Calculated properties

| Crystal | Symmetry | Case | Theory | Remark | Result | experiment |
|---|---|---|---|---|---|---|
| cubic perovskite SrSiO3 | - | - | r2SCAN | - | volume 9.8 Å³ per atom | SrSiO3 (C2/c): volume = 14.87 Å³/atom (293 K, diffraction) |
| MoPd8 | No. 139 | - | r2SCAN | - | lattice parameter along the a axis 8.263 angstrom; c 3.919 angstrom; density 11.76 g cm⁻³; nearest-neighbor distance averaged over all atoms 2.697 angstrom; shortest Mo–X distance (X in the first shell) 2.711 angstrom; longest Mo bond length in the first coordination shell 2.726 angstrom | - |
| BaFeCoP2 | C2 | - | BEEF-vdW | doubtful: it includes the strain energy of another functional's geometry | energy relative to the ordered I-4m2 structure 3.318 meV atom⁻¹ | - |
| W2MoSiC4 | No. 156 | -2% biaxial strain in the (0001) plane | r2SCAN | - | lattice parameter along the a axis 3.054 angstrom; c 23.32 angstrom; density 9.516 g cm⁻³; nearest-neighbor distance averaged over all atoms 1.957 angstrom; shortest Si–X distance (X in the first shell) 1.856 angstrom; longest Si bond length in the first coordination shell 1.935 angstrom | - |
| BaTiAs2 | No. 194 | on the lattice of BaHfAs2 | vdW-DF2 | - | DOS near EF (about ±0.2 eV) 0.362 states/eV per atom | - |
| NpH3 | P-3m1 | - | MACE-MPA-0 (machine-learned potential) | doubtful | bulk modulus B0 76 GPa | - |
| K5AgO2Te | P4/mmm | - | AM05 | - | harmonic average of the effective mass of holes over crystal directions 1.919 m_0 | - |
| C4H12Cl6O4Ta2 | No. 2 | - | vdW-DF2 | - | calculated bandgap energy 3.09 eV | - |
| Zr4WN4 | I4/m | - | vdW-DF-cx | doubtful: it includes the strain energy of another functional's geometry | formation enthalpy -1.78 eV/atom | - |
| YGeNO2 | No. 24 | on the lattice of YTiNO2 | PBEsol | - | harmonic average of the effective mass of holes over crystal directions 1.528 m_0 | - |
| Zn5In2S8 | No. 119 | +0.8% uniaxial strain along [110] | PBEsol | - | harmonic average of the effective mass of holes over crystal directions 0.455 m_0; elastic strain energy 0.167 meV atom⁻¹; longitudinal stress in uniaxial tension (+) or compression (−) 0.363 GPa | - |
| In2CoAu3Sn3 | No. 156 | - | r2SCAN | not the ground state | volume 23.0 Å³ per atom | - |
| Li14Mn2O9 | No. 147 | - | r²SCAN+rVV10 | - | largest local magnetic moment (spin contribution) 3.963 Bohr magnetons | - |
| C20H28Br2O4 | No. 14 | at 2 GPa | r²SCAN+D3(BJ) | doubtful: two programs disagree under rVV10 | conduction-band effective mass 8.04 m_0 | - |
| In7NAs3Sb3 | No. 160 | - | MACE-MPA-0 (machine-learned potential) | - | Voigt–Reuss–Hill shear modulus 12.79 GPa; Hill Young's modulus EH 35.19 GPa; elastic stiffness constant C11 64.08 GPa; elastic stiffness constant C12 44.63 GPa; elastic stiffness constant C13 30.40 GPa; elastic stiffness constant C33 83.91 GPa | - |
| Ge2Ga2S5 | P-3m1 | - | r²SCAN+rVV10 | - | density 4.325 g cm⁻³; nearest-neighbor distance averaged over all atoms 2.502 angstrom; lattice parameter along the a axis 3.630 angstrom; c 14.97 angstrom; mean distance between the S site and its first-shell neighbors 2.577 angstrom | - |
| SrMg6As2 | No. 123 | at 3 GPa | r2SCAN | doubtful | DOS near EF (about ±0.2 eV) 0.364 states/eV per atom | - |
| PdCu5Sn2 | No. 25 | - | PBEsol | - | volume 14.2 Å³ per atom | - |
| MgCdPbSnTe4 | P2/m | - | MACE-MPA-0 (machine-learned potential) | - | bulk modulus B0 42 GPa | - |
| K2MnCl4Br2 | I4/mmm | - | DD-r²SCANH | - | net magnetization 0.33 Bohr magnetons per atom | - |
| Ta4Au | No. 69 | - | PBEsol | - | DOS near EF (about ±0.2 eV) 0.972 states/eV per atom | - |
| Fe3CoPt4 | No. 123 | - | SevenNet-l3i5 (machine-learned potential) | - | bulk modulus B0 236 GPa | - |
| Au2SnSb | No. 123 | +1.6% uniaxial strain along [110], other dimensions held | PBEsol | - | calculated bandgap energy 0.00 eV | - |
| trigonal Se | - | +2.25% shear strain between [0001] and [1-100] | HSE06+D3 | - | calculated bandgap energy 2.06 eV | unstrained Se (hexagonal selenium, P3121): band gap = 1.8 eV (quoted experimental value) |
| Pb3SnSeTe2S | No. 25 | Pmm2 order with 62% unlike pairs | PET-OMat-S (machine-learned potential) | - | volume 32.7 Å³ per atom | - |
| CaZn2O3 | No. 119 | - | PBEsol | - | Voigt–Reuss–Hill shear modulus 24.31 GPa; Hill Young's modulus EH 68.20 GPa; elastic stiffness constant C11 186.0 GPa; elastic stiffness constant C12 74.49 GPa; elastic stiffness constant C13 107.2 GPa | - |
| Zr4N3 | No. 160 | +1.6% biaxial strain in the (0001) plane, other dimensions held | PBEsol | doubtful: the average over energy may be far from the value at the Fermi level itself, and can even change the other way | DOS near EF (about ±0.2 eV) 0.663 states/eV per atom | - |
| WTi2Ge3 | No. 38 | - | PBEsol | - | volume 15.4 Å³ per atom | - |
| Cd2Sn2AsSb3 | C2 | -0.75% biaxial strain in the (100) plane | SG4 | - | elastic strain energy 0.663 meV atom⁻¹; average in-plane stress (tensile positive) -0.385 GPa | - |
| CoNi2Ga3 | No. 123 | - | SevenNet-0 (machine-learned potential) | - | volume 12.2 Å³ per atom | - |
| CuInSi2O6 | No. 146 | - | MACE-MPA-0 (machine-learned potential) | - | formation enthalpy -2.07 eV/atom | - |
| NbW2Al6 | C222 | - | r2SCAN | - | volume 15.7 Å³ per atom | - |